Computed values

We ran DFT-HSE06 on rhombohedral Ta2Ti2C3 (R3m) and found that its volume is 11.8 Å³/atom.

We ran r2SCAN+rVV10 on orthorhombic GeSnS2 (Amm2) and found that its volume is 21.9 Å³/atom.

When monoclinic CsHS3 (P21) is calculated with TPSS, the volume is 31.6 Å³/atom.

When tetragonal In2AlGaSe4 (I-42m) is calculated with PET-MAD-S 1.6 (machine-learned potential), the volume is 26.2 Å³/atom.

When rhombohedral HgZnSe2 (R3m) is calculated with r2SCAN0, the volume is 25.7 Å³/atom.

We ran DFT-HSE06 on orthorhombic Mo3Ru (Immm) and found that its volume is 14.9 Å³/atom.

We ran SOGGA on Ga2AlN2As (P3m1) and found that its volume is 14.0 Å³/atom.

We ran DFT-PBEsol on monoclinic ZnCd5Se6 (C2) and found that its volume is 24.0 Å³/atom.

We ran DFT-PBEsol on tetragonal Ti2WAl (P4/mmm) and found that its volume is 15.8 Å³/atom.

We ran DFT-r2SCAN on monoclinic NbRh (P21/m) and found that its volume is 15.8 Å³/atom. In experiments on NbRh (P4/mmm), the volume is 15.38 Å³/atom (diffraction).

We ran DFT-PBEsol on tetragonal KLi4CuO2Se (P4/mmm) and found that its volume is 16.4 Å³/atom.

We ran DFT-PBEsol on cubic VInF3 (Pm-3m) (-2% biaxial strain in the (111) plane) and found that its volume is 14.1 Å³/atom.

When tetragonal YbNi2Si2 (I4/mmm) is calculated with MACE-MPA-0 (machine-learned potential), the volume is 15.2 Å³/atom.

We ran DFT-r2SCAN on rhombohedral Ga3B2NAs4 (R3m) and found that its volume is 16.7 Å³/atom.

We ran optB86b-vdW on rhombohedral NbBTe (R-3m) and found that its volume is 16.9 Å³/atom.

We ran BLYP on tetragonal AlP (aluminium phosphide) (P42/mnm) and found that its volume is 23.0 Å³/atom.